formula & space group & system & method & remark & result & measured \\
\hline
GaAl3As4 & Amm2 & - & r2SCAN0 & - & calculated minimum direct energy gap 2.863 eV & Ga0.25Al0.75As (alloy, F-43m): smallest direct gap 2.42 eV (300 K, Schottky barrier photoresponse) \\
Ca2SSe & R-3m, No. 166 & -1.5% strain applied along the [0001] axis & DD-PBE0 & - & calculated minimum direct energy gap 4.266 eV & - \\
AlBN2 & R3m, No. 160 & +1.5% strain applied along the [0001] axis & mBJ & - & calculated minimum direct energy gap 5.257 eV & - \\
NaZnAsO4 & I-4 & -2% uniaxial strain along [100] & PBEsol+D3(BJ) & - & calculated minimum direct energy gap 3.324 eV & - \\
InAl2N3 & Imm2, No. 44 & - & DFT-PBEsol & - & calculated minimum direct energy gap 1.771 eV & - \\
In3AlSb3As & Cm, No. 8 & -1.5% strain applied along the [100] axis & DFT-HSE06 & - & calculated minimum direct energy gap 0.474 eV & - \\
stannite-type Cu2ZnGeTe4 & - & -0.75% strain applied along the [100] axis & HISS & - & calculated minimum direct energy gap 0.925 eV; elastic strain energy 0.230 meV atom⁻¹; uniaxial tensile stress (negative in compression) -0.359 GPa & - \\
BaNb2O6 & C2/m & -2.4% uniaxial strain along [001] & evGW0@PBEsol & - & calculated minimum direct energy gap 5.887 eV & unstrained BaNb2O6 (C2221): band gap 3.77 eV (powder, diffuse reflectance) \\
MgZn3Se3Te & Amm2 & - & DFT (LDA) & - & calculated minimum direct energy gap 0.956 eV & - \\
Mg2SnS3O & Cm, No. 8 & [001]–[010] shear strain: +5.4% & DFT-HSE06 & - & calculated minimum direct energy gap 1.333 eV; elastic strain energy 4.115 meV atom⁻¹; tangential stress 1.141 GPa & - \\
InTaO4 & Cmmm, No. 65 & [010]–[100] shear strain: +4.5% & DFT-HSE06 & - & calculated minimum direct energy gap 4.172 eV & - \\
LiZrRhPb & F-43m, No. 216 & cell parameters taken from LiZrRhSn & MS2 & - & calculated minimum direct energy gap 1.934 eV & - \\
Sb2O3 & P21/c & -2.4% biaxial strain in the (010) plane & DD-RSH-CAM & - & calculated minimum direct energy gap 4.069 eV & unstrained Sb2O3 (Pccn): band gap 3.32 eV (powder, UV-Vis diffuse reflectance) \\
Sc6YBiO12 & R-3, No. 148 & - & HSEsol & - & calculated minimum direct energy gap 3.993 eV; direction-averaged hole mass mh (harmonic mean) 1.953 m₀; G_VRH 71.08 GPa; polycrystalline Young's modulus (Hill) 186.9 GPa; second-order elastic constant C11 259.7 GPa; second-order elastic constant C12 108.0 GPa & - \\
YSeF & P4/nmm, No. 129 & - & RS-DDH & - & calculated minimum direct energy gap 2.063 eV & - \\
GeBi2STe3 & R3m, No. 160 & - & HISS+SOC & doubtful: the gap is so narrow that the bands may be crossed or inverted & calculated minimum direct energy gap 0.066 eV & - \\
open-framework Si (Si24) & Cmcm, No. 63 & [010]–[001] shear strain: +1.12% & DFT-r2SCAN & - & calculated minimum direct energy gap 0.775 eV & unstrained Si (Cmcm): smallest direct gap 1.51 eV (single crystal, optical absorption) \\
Be3ZnO4 & I-42m, No. 121 & - & DFT-HSE06 & - & calculated minimum direct energy gap 6.325 eV & - \\
Hg2ZnSeTe2 & Imm2, No. 44 & under 4.5 GPa pressure & DFT-HSE06 & - & calculated minimum direct energy gap 0.590 eV & - \\
TlInSeCl6 & I-4, No. 82 & -0.8% strain applied along the [001] axis & DFT-HSE06 & - & calculated minimum direct energy gap 3.147 eV & - \\
SrZnSO5 & C2/c, No. 15 & - & DFT-PBEsol & - & calculated minimum direct energy gap 1.617 eV & - \\
AgAlO2 & Pna21 & -2.4% biaxial strain in the (001) plane & HISS+SOC & - & calculated minimum direct energy gap 3.417 eV & - \\
CdInGaTe2S2 & P1, No. 1 & - & DFT-HSE06 & - & calculated minimum direct energy gap 1.902 eV & - \\
PbSnS2 & P63mc, No. 186 & - & rVV10 & doubtful: it relaxed to a cell whose proportions differ from the given one's by over 8% & calculated minimum direct energy gap 1.363 eV & - \\
In3Ga4P6As & R3m, No. 160 & - & RS-DDH & - & calculated minimum direct energy gap 1.342 eV & - \\
AgHgAlTe3 & Cm, No. 8 & - & r2SCAN0 & - & calculated minimum direct energy gap 1.772 eV & - \\
YPbO2Cl & I4mm, No. 107 & - & MVS & - & calculated minimum direct energy gap 4.165 eV & - \\
LiAlSiSe4 & I-4 & - & DFT-HSE06 & - & calculated minimum direct energy gap 3.707 eV & - \\
InBiSe & P21/m, No. 11 & - & HSE06+D3(BJ) & - & calculated minimum direct energy gap 1.351 eV; direction-averaged hole mass mh (harmonic mean) 0.364 m₀; G_VRH 12.05 GPa; polycrystalline Young's modulus (Hill) 30.77 GPa; Poisson's ratio (Hill) 0.277 & - \\
ZnAlAsS & R3m, No. 160 & - & mBEEF & doubtful: the cell isn't fully relaxed & calculated minimum direct energy gap 2.071 eV & - \\
LiBiW2O8 & I-4 & - & TASK & - & calculated minimum direct energy gap 4.388 eV & - \\
α-quartz SiO2 & P3221, No. 154 & (0001) in-plane biaxial strain of +2% & DFT (LDA) & - & calculated minimum direct energy gap 5.956 eV & unstrained SiO2 (P42/mnm): optical gap 8.75 eV (single crystal, 290 K, optical absorption threshold) \\